crystal	symmetry	functional	result	experiment
Ru4Co3KO12	#204	r2SCAN+U	total magnetic moment per atom 0.00 μB/atom	-
HfMnP	Pnma	revTPSS	highest magnetic moment on any atom 1.88 μ_B; magnetization 0.54 T; absolute spin polarisation at the Fermi level 14 %; ferromagnetic stabilization energy relative to the lowest competing magnetic order 29 meV per magnetic atom	saturation moment per atom 0.6667 μB (orthorhombic TiNiSi-type, 2 K, magnetometry)
Pt2Co3O7	#143	r2SCAN meta-GGA	volume per atom 9.8 Å3/atom	-
Au2RuO6	P-4n2	PET-MAD, harmonic, on a structure that the potential relaxed and DFT didn't	wavenumber of the lowest-lying q = 0 optical phonon computed with an ML potential (negative for an unstable mode) 58 cm^-1; ω_max(Γ) (MLIP, no LO-TO splitting) 926 cm^-1; lowest phonon frequency at cell-doubling wavevectors from a machine-learning potential (negative if imaginary) 36 cm^-1; frequency of the most unstable phonon mode with a machine-learned interatomic potential (negative, or 0 if all modes are stable) 0 cm^-1; MLIP maximum phonon frequency 926 cm^-1; average vibrational frequency calculated with a machine-learned force field 365 cm^-1	-
black dioptase (copper metasilicate)	-	r2SCAN+U	density ρ 2.97 g/cc; E_compound − E_competing phases 36 meV atom⁻¹	-
NiTi5N	#123	r2SCAN meta-GGA	ΔH_f -0.57 eV/atom	-
GaBiO4	#109	r2SCAN meta-GGA	density ρ 8.02 g/cc; crystal binding energy relative to isolated atoms 4.10 eV/atom; N(E_F) 0.011 per eV per atom	-
ordered MgTe0.25Se0.75	#160	r2SCAN+rVV10	density ρ 3.45 g/cc; E_compound − E_competing phases 37 meV atom⁻¹; crystal binding energy relative to isolated atoms 3.56 eV/atom	-